1. ReTcTe₄ (P1̄, #2): r²SCAN+rVV10 cell volume per atom 25.8 Å3/atom
2. PdCl₂ (C2/m, #12): r²SCAN+rVV10 cell volume per atom 22.9 Å3/atom [lab value: PdCl2 (Pnnm): volume = 23.33 Å³/atom (diffraction)]
3. WOCl₂ (P4₂/mcm, #132): r²SCAN+U+rVV10 volumetric mass density 5.52 g/cm3, formation energy with respect to competing phases 79 meV atom⁻¹ [lab value: WOCl2 (monoclinic): density = 5.92 g/cm³]
4. SeO2 (Ama2): r²SCAN+rVV10 volumetric mass density 4.41 g/cm3, formation energy with respect to competing phases 7 meV atom⁻¹, cohesive energy E_c 3.55 eV atom⁻¹ [lab value: SeO2 (selenolite, tetragonal, P42/mbc): density = 4.161 g/cm³ (299 K, X-ray diffraction)]
5. RbVCl3 (P63/mmc), transition: Néel: r²SCAN+U fit to orders θ_CW (fit to energies of magnetic configurations) -515 K, magnon bandwidth W from a fit to the energies of magnetic configurations 81 meV, spin-wave velocity (total-energy mapping) 37.0 km s⁻¹
6. K₂FeP₂O₇ (P4̄2₁m, #113): r²SCAN+U volumetric mass density 2.82 g/cm3
7. RbLiF₂ (C2/c, #15): an optimally tuned hybrid with spin-orbit coupling theoretical E_gap 12.02 eV
8. IrSbAs (P2₁/c, #14): DFT-r2SCAN formation energy per atom -0.42 eV atom⁻¹
9. Cu₂SnBr₆ (P1̄, #2): G₀W₀@r²SCAN theoretical direct–fundamental quasiparticle gap difference (G₀W₀, electron–hole interaction neglected) 0.02 eV
10. YIr₂BeB₂ (Cmmm, #65): DFT-r2SCAN volumetric mass density 11.63 g/cm3, cohesive energy E_c 6.32 eV atom⁻¹, density of states at the Fermi level 0.37 per eV per atom
11. KNa₂Sb (Fm3̄m, #225): DFT-r2SCAN formation energy per atom -0.59 eV atom⁻¹
12. CeRhTl₅ (P4/mmm, #123): DFT-r2SCAN G 28.7 GPa, E-modulus 75 GPa
13. CeNb₆Ru₃ (C2/m, #12): DFT-r2SCAN cell volume per atom 17.5 Å3/atom
14. CsAuHg (P2₁3, #198): DFT-r2SCAN net spin moment 0.00 μB/atom
15. MnPtO₄ (P1, #1): r²SCAN+rVV10 formation energy per atom -1.33 eV atom⁻¹
16. InF₃ (R3̄c, #167): r²SCAN+U volumetric mass density 4.82 g/cm3 [lab value: density = 4.39 g/cm³ (hexagonal, 298 K)]